rhombohedral MgPb3S3Se (R3m, rhombohedral), +1.5% biaxial strain in the (0001) plane by GGA-PBEsol => calculated direct gap E_g,dir 0.445 eV
BaSrScNbO6 (R3) by GW (G0W0@r2SCAN) => calculated direct gap E_g,dir 4.654 eV
rhombohedral CS14 (R-3m, rhombohedral), at 1.5 GPa by r2SCAN+D3(BJ) => calculated direct gap E_g,dir 2.665 eV
GaCuO2 (R-3m), on the lattice of AuCuO2 by HSE06 => calculated direct gap E_g,dir 2.020 eV [measured: unstrained GaCuO2 (Pna21): band gap = 1.47 eV (powder, diffuse reflectance absorption edge)]